Calculated properties

At the r2SCAN+rVV10 level, MoTe4Br (No. 2) shows a cell volume per atom of 30.5 Å^3/atom.
According to r²SCAN, ordered Mg0.5Zn0.5O (No. 115) has a cell volume per atom of 11.8 Å^3/atom.
Measurements on CsCdBr3 (P63mc) find a volume of 34.87 Å³/atom (293 K, diffraction). At the PET-MAD-S 1.6 (machine-learned potential) level, CsNiCl3-type cesium cadmium bromide shows a cell volume per atom of 35.1 Å^3/atom.
At the r²SCAN level, ordered HgTe0.25S0.75 (No. 215) shows a cell volume per atom of 28.3 Å^3/atom.